Calculated properties

Crystal; Symmetry; Case; Theory; Result; measured
K2PdP2; Cmcm, No. 63; -; DFT (r2SCAN); K0 26 GPa; -
La4I2BrCl3; Cm, No. 8; -; HSEsol; cell volume per atom 36.1 Å3/atom; -
CuB9N9I; P-6, No. 174; -; DFT (r2SCAN); formation enthalpy -1.25 eV/atom; -
sulfur trioxide; Cc, No. 9; -; Slack's formula on r2SCAN's elastic constants; phonon thermal conductivity at T = 300 K (Slack model) 0.6 W/(m K); -
NaCu2Mo2Cl9; P-6, No. 174; -; DFT (r2SCAN); "ρ 3.33 g/cm^3; cohesive energy 3.39 eV/atom"; -
RhPSe; P213, No. 198; -; HSE06 with spin-orbit coupling; calculated energy band gap 1.80 eV; -
Gd2IrPt3; R-3m, No. 166; -; DFT (r2SCAN); "largest site-resolved magnetic moment 7.12 μ_B; magnetisation μ0M 1.51 T; magnitude of the spin polarization at the Fermi level 10 %; energetic preference for ferromagnetism over the lowest-lying alternative ordering 6 meV per magnetic atom"; -
NeSi3O6; R-3m, No. 166; -; DFT (r2SCAN); net magnetic moment μ 0.00 μB/atom; -
Ti7N3; R-3m; -; DFT (r2SCAN); "largest site-resolved magnetic moment 0.63 μ_B; magnetisation μ0M 0.00 T; magnitude of the spin polarization at the Fermi level 0.0 %; energetic preference for ferromagnetism over the lowest-lying alternative ordering -5 meV per magnetic atom"; -
KLi2BO3; Pnma, No. 62; -; DFT (r2SCAN); cell volume per atom 11.6 Å3/atom; volume 11.82 Å³/atom (diffraction)
AgAl3Te5; P1, No. 1; -; hybrid DFT (HSE06); calculated energy band gap 2.45 eV; -
TiFe3; Pm-3m, No. 221; -; DFT (r2SCAN); calculated energy band gap 0.00 eV; -
monoclinic sodium hydroxide; -; -; DFT (r2SCAN); "modulus of rigidity (G) 13 GPa; elastic modulus 31.8 GPa"; -
LiNi3Si2O8; R-3m, No. 166; -; r2SCAN+U; "ρ 4.81 g/cm^3; energy relative to competing phases 44 meV/atom; density of states at the Fermi level 0.41 per eV per atom"; -
orthorhombic zinc monoarsenide; -; -; GW (G0W0 from r2SCAN); calculated energy band gap 0.87 eV; band gap 0.9 eV (diffuse reflectance)
CsTbSe2; P63/mmc, No. 194; -; DFT-PBE; cell volume per atom 33.2 Å3/atom; -
Zr4I5Br3; Cm, No. 8; -; HSEsol; calculated energy band gap 0.88 eV; -
NaMnFeF7; C2/c, No. 15; -; r2SCAN+U; "largest site-resolved magnetic moment 4.07 μ_B; magnetisation μ0M 0.08 T; energetic preference for ferromagnetism over the lowest-lying alternative ordering -51 meV per magnetic atom"; -
CuMnGaSe3; Cm, No. 8; -; DFT (r2SCAN); "ρ 5.15 g/cm^3; energy relative to competing phases 22 meV/atom; cohesive energy 3.60 eV/atom"; -
LaSc(BO3)2; R-3; no spin; DFT (r2SCAN); cell volume per atom 11.8 Å3/atom; -
LiNbO3-type FeScO3; R3c; -; r2SCAN+rVV10; cell volume per atom 10.7 Å3/atom; -
GaRuO4; I41md; -; r2SCAN+rVV10; net magnetic moment μ 0.00 μB/atom; -
calcite-type gallium borate; -; -; DFT (r2SCAN); "ρ 4.98 g/cm^3; energy relative to competing phases -28 meV/atom; cohesive energy 5.85 eV/atom"; -
BiSn2Se2I3; Cmc21; -; r2SCAN+rVV10; cell volume per atom 33.6 Å3/atom; -